[rev-vdW-DF2] PbSe (Cmcm), at 1 GPa: unit-cell parameter a = 4.246 angstrom, lattice parameter b = 11.82 angstrom, lattice parameter c = 4.455 angstrom, volumetric mass density = 8.502 g/cm³, avg. NN distance rNN = 2.840 angstrom, shortest center-to-vertex distance in the Se coordination polyhedron = 2.840 angstrom [experiment: PbSe (Fm-3m) at ambient pressure: density = 8.3 g/cm³]
[DFT (PBE)] tin(IV) oxide (P41212, tetragonal), under an applied pressure of 6 GPa: volumetric mass density = 6.834 g/cm³, avg. NN distance rNN = 2.062 angstrom, shortest Sn nearest-neighbor distance = 2.062 angstrom [experiment: SnO2 (cassiterite, P42/mnm) at ambient pressure: density = 6.99 g/cm³ (pure material)]
[DFT-LDA] FeP (P63/mmc): formation energy from the elements = -0.53 eV atom⁻¹ [experiment: FeP (Pnma): formation enthalpy = -30 kcal/mol (298 K)]
[DFT (PBEsol)] IrMn (P4/mmm), +2.4% biaxial strain in the (001) plane: εzz (z normal to the (001) plane) = -1.920 %
[r²SCAN+rVV10] CdIn2GeO4 (P-3m1), on the lattice of CdIn2SnO4: density of states at the Fermi energy = 0.169 states/eV per atom
[r²SCAN+rVV10] HfZrS4 (P2/m), +2% biaxial strain in the (100) plane: hole effective mass mh* harmonically averaged over directions = 0.685 mₑ
[RPBE] Co3PtGeSi3 (R3): density of states N(E) averaged over approximately EF ± 0.2 eV = 0.464 states/eV per atom
[DFT (PBEsol)] CdZn3SeTe3 (Pmm2, orthorhombic) (remark: without LO-TO splitting): top zone-centre optical mode = 203 cm-1
[PBE+U] GdCr6Sn6 (Cmmm): net magnetic moment μ = 0.12 μB/atom
[MACE-MPA-0 (machine-learned potential)] Zn4InGaO7 (P63/mmc, hexagonal), (0001) in-plane biaxial strain of -1.2%: energy difference ΔE with respect to the unstrained lattice = 2.703 meV/atom, average of the two in-plane principal stresses (tension taken as positive) = -2.991 GPa
[DFT (PBEsol)] clinopyroxene MgGeO3 (C2/c), +2.4% uniaxial strain along [001]: volume per atom = 11.0 Å³/atom [experiment: unstrained MgGeO3 (C2/c): volume = 10.88 Å³/atom (293 K, diffraction)]
[MACE-MPA-0 (machine-learned potential)] Ru2PdIrSi2 (P-6m2, hexagonal) (remark: without LO-TO splitting): top zone-centre optical mode = 354 cm-1
[DFT (PBE)] ordered Si0.5Ge0.25Sn0.25 (R3m, rhombohedral), uniaxially strained by +1% along [0001], zero transverse strain: avg. NN distance rNN = 2.486 angstrom, shortest center-to-vertex distance in the Ge coordination polyhedron = 2.431 angstrom, largest Ge–ligand distance in the first coordination shell = 2.600 angstrom
[PET-OMAD-S+D3(BJ) (machine-learned potential)] Sc5AlN6 (C2/m, monoclinic), uniaxially strained by +2.25% along [100], zero transverse strain: energy difference ΔE with respect to the unstrained lattice = 7.141 meV/atom, axial stress under uniaxial loading (tensile positive) = 9.631 GPa
[HSE06@PBE] wurtzite magnesium telluride, (0001) biaxial strain, ε∥ = +1.5%, ε⊥ = 0: calculated VBM–CBM gap = 2.95 eV [experiment: unstrained MgTe (β, wurtzite, P63mc): band gap = 3.49 eV (direct)]
[DFT-LDA] CoFePt2Ni4 (Pmmm, orthorhombic), (001) in-plane biaxial strain of -0.8%: density of states N(E) averaged over approximately EF ± 0.2 eV = 1.362 states/eV per atom, spin polarisation of the electronic states near the Fermi level = -57.79 %, highest spin moment of any atom = 2.698 μB, energy difference ΔE with respect to the unstrained lattice = 1.622 meV/atom, average of the two in-plane principal stresses (tension taken as positive) = -2.546 GPa
[HSE06@PBE] 4H-zinc monosulfide (P63mc, hexagonal), (0001) in-plane biaxial strain of +1.5%: calculated minimum direct energy gap = 3.209 eV [experiment: unstrained ZnS (4H, P63mc): band gap = 3.85 eV]
[DFT-LDA] Ti2MnCo (P4/mmm, tetragonal): formation energy from the elements = -0.47 eV atom⁻¹
[DFT-LDA] thiospinel CuCr4FeS8 (remark: doubtful: it includes the strain energy of another functional's geometry): formation energy from the elements = -0.83 eV atom⁻¹
[DFT (PBE)] Li2TaNbO6 (R3, rhombohedral): hole effective mass mh* harmonically averaged over directions = 2.120 mₑ
[DFT (PBEsol)] Cr (Im-3m) (remark: doubtful): density of states N(E) averaged over approximately EF ± 0.2 eV = 0.688 states/eV per atom, mean Fermi velocity ⟨vF⟩ = 5.481 10⁵ m/s, shear modulus (VRH average) = 127.7 GPa, Young's modulus (Voigt–Reuss–Hill average) = 333.8 GPa, single-crystal elastic constant C11 = 550.2 GPa, single-crystal elastic constant C12 = 157.9 GPa [experiment: shear modulus = 120 GPa (bcc), Young's modulus = 289 GPa (293 K), C11 = 339.8 GPa (bcc, 298 K), C12 = 67.8 GPa (bcc, single crystal, 298 K)]
[DFT (PBE)] FeCu2 (Fm-3m, cubic): density of states N(E) averaged over approximately EF ± 0.2 eV = 0.853 states/eV per atom, spin polarisation of the electronic states near the Fermi level = -60.65 %, single-crystal elastic constant C11 = 94.63 GPa, single-crystal elastic constant C12 = 102.9 GPa, single-crystal elastic constant C44 = -8.33 GPa, highest spin moment of any atom = 2.736 μB
[DFT-LDA] Rb3TaO8 (I-42m, tetragonal), +1.2% [100] uniaxial strain: energy difference ΔE with respect to the unstrained lattice = 0.433 meV/atom, axial stress under uniaxial loading (tensile positive) = 0.985 GPa
[MACE-MPA-0+D3(BJ) (machine-learned potential)] InScZnO4 (R3m), -1.5% uniaxial strain along [1-100]: volume per atom = 12.8 Å³/atom